sX-LDA run on Hf4VSSe9 [P3m1, no. 156], constrained to the Hf4ZrSSe9 lattice finished: highest spin magnetic moment among all atomic sites = 2.217 Bohr magnetons
optB86b-vdW+U run on Mn2Cl2BrI [Cm, no. 8], parallel (FM) spin order finished: highest spin magnetic moment among all atomic sites = 4.624 Bohr magnetons
rVV10 run on OsS2Br12 [C2/m, no. 12], constrained to the OsSe2Br12 lattice finished: highest spin magnetic moment among all atomic sites = 1.199 Bohr magnetons
DFT (LDA) run on CuFeBr2I2 [P1, no. 1] finished: highest spin magnetic moment among all atomic sites = 3.423 Bohr magnetons
hybrid DFT (HSE06) run on MnTiF6 [Fm-3m, no. 225], -1% (111) biaxial strain finished: highest spin magnetic moment among all atomic sites = 4.229 Bohr magnetons
r²SCAN0 run on T-phase BiFeO3 finished: highest spin magnetic moment among all atomic sites = 4.167 Bohr magnetons, median of the optical transition energies = 8.964 eV; vs experimental value: BiFeO3 (perovskite, R3c): ordered moment 3.7 μB (for Fe, neutron diffraction)
r²SCAN50 run on MgBeMn2Te4 [Cm], +4.5% uniaxial strain along [010], other dimensions held finished: highest spin magnetic moment among all atomic sites = 4.687 Bohr magnetons
B1WC run on FeOCl [P2/c, no. 13] finished: highest spin magnetic moment among all atomic sites = 4.006 Bohr magnetons
hybrid DFT (HSE06) run on Hf2TiVO8 [Pmm2, no. 25], under 4.5 GPa pressure finished: highest spin magnetic moment among all atomic sites = 0.980 Bohr magnetons
DFT-PBEsol run on K2PbMnV2O8 [P-3m1, no. 164] finished: highest spin magnetic moment among all atomic sites = 3.960 Bohr magnetons
HISS run on SrCr2NiF8 [Cmmm, no. 65] finished: highest spin magnetic moment among all atomic sites = 3.325 Bohr magnetons
MS1 run on PVO4 [Cmcm, no. 63] finished: highest spin magnetic moment among all atomic sites = 1.847 Bohr magnetons; vs experimental value: ordered moment 0.8 μB (for V, at 2 K, by neutron diffraction, on a powder)